Computed values

DFT-HSE06 run on Hf3MoRu2 in P4/mmm finished: isotropic shear modulus μ (Hill approximation) = 86.14 GPa, Young's modulus (Voigt–Reuss–Hill average) = 225.3 GPa, elastic constant C11 = 317.5 GPa, elastic constant C12 = 164.6 GPa, elastic constant C13 = 112.4 GPa, elastic constant C33 = 347.2 GPa
DFT-HSE06 run on RbKNaAs in P63mc finished: lowest optical-branch frequency at the BZ center (negative for an imaginary mode) = 45.45 cm^-1
DFT (LDA) run on Ga₂S₂Se in Cc, No. 9, under biaxial strain of -3% in the (001) plane, other dimensions fixed finished: calculated energy gap = 1.56 eV
AM05+U run on MgZnSnO4 in Imma finished: calculated energy gap = 2.41 eV
DFT-r2SCAN run on PbSi₇C₂Ge₆ in Imm2, No. 44 finished: unit-cell parameter a = 7.381 angstrom, length of lattice vector b = 7.571 angstrom, cell parameter along the c axis = 10.83 angstrom, D_calc = 4.738 g/cc, average nearest-neighbor distance = 2.197 angstrom, shortest Si–neighbor distance in the first coordination shell = 1.978 angstrom
GFN1-xTB (tight binding) run on WMo₃Se₈ (tungsten molybdenum selenide) in P-6m2, No. 187, +1.5% [11-20] uniaxial strain (remark: doubtful: it relaxed to a cell whose proportions differ from the given one's by over 8%) finished: lowest optical-branch frequency at the BZ center (negative for an imaginary mode) = 11.33 cm^-1
DFT-HSE06 run on LiZrRuSb (lithium zirconium ruthenium antimonide) in F-43m, No. 216 finished: formation enthalpy = -0.82 eV per atom
DFT-HSE06 run on MgCdSe₂ (magnesium cadmium selenide) in I-42d, No. 122 finished: calculated energy gap = 2.54 eV
GLLB-SC run on w-boron monoarsenide, at 4 GPa finished: calculated energy gap = 1.60 eV [lab value: BAs (cubic (zinc blende), F-43m) at ambient pressure: band gap = 1.82 eV (single crystal, 300 K, UV-visible absorption)]
DFT-HSE06 run on Al₇P₂As₃Sb₂ in R3m, No. 160, (10-10)-plane biaxial strain: -1.5% finished: calculated energy gap = 0.74 eV
optB88-vdW run on Li2TeI3Br3 in Cm finished: formation enthalpy = -1.11 eV per atom
r2SCAN+D3(BJ) run on ZrHf₃S₂Se₄Te₂ in Cm, No. 8 finished: highest phonon frequency at q = 0 for the cell used in the calculation = 292.8 cm^-1, ΔE_mix vs. Pm Zr₂SSe₂Te and Pm Hf₂SSe₂Te = 1.137 meV atom⁻¹
DFT-r2SCAN run on MoN₂ (molybdenum dinitride) in P6₃/mmc, No. 194, +0.8% [1-100] uniaxial strain finished: unit-cell parameter a = 2.931 angstrom, cell parameter along the c axis = 7.716 angstrom, D_calc = 7.207 g/cc, average nearest-neighbor distance = 1.618 angstrom, shortest N–neighbor distance in the first coordination shell = 1.381 angstrom, maximum first-shell N–neighbour separation r_max = 1.381 angstrom
AM05+SOC run on Heusler FeCo2Ge in Fm-3m, -0.8% uniaxial strain along [111] finished: calculated energy gap = 0.00 eV
DFT-r2SCAN run on double perovskite ScBa₂SbO₆, (001)-plane biaxial strain: +0.75% finished: lowest optical-branch frequency at the BZ center (negative for an imaginary mode) = 116.3 cm^-1, mean electronic dielectric constant ε_∞ = 4.203, directionally averaged long-wavelength refractive index = 2.050, Δn (n_e − n_o) = 0.003
DFT-PBEsol run on LaYIn₂S₆ (lanthanum yttrium indium sulfide) in Pmn2₁, No. 31 finished: formation enthalpy = -1.37 eV per atom